Simulation summary

ferroelectric LiNbO3 (space group R3c); BLYP; clamped-ion dielectric permittivity ε(∞): 5.14; vs observed: electronic permittivity 4.5 (single crystal, at 1060 nm, square of refractive index at 1.06 um)
monoclinic bismuth manganite (space group C2/c, no. 15); r2SCAN+D3; V/N: 12.0 A^3/atom
CaV$_2$O$_6$ (calcium metavanadate) (space group C2/m, no. 12); rVV10; unit cell dimension a: 9.828 Å; b lattice parameter: 3.663 Å; c: 7.200 Å; lattice parameter β: 105.40 deg; vs observed: a = 10.049, b = 3.671, c = 7.033 Å (powder XRD, on the paper's own axes)
chalcopyrite copper aluminum ditelluride; vdW-DF3-opt2; unit cell dimension a: 6.053 Å; c: 12.017 Å; vs observed: a = 5.96, c = 11.77 Å (chalcopyrite, 298 K)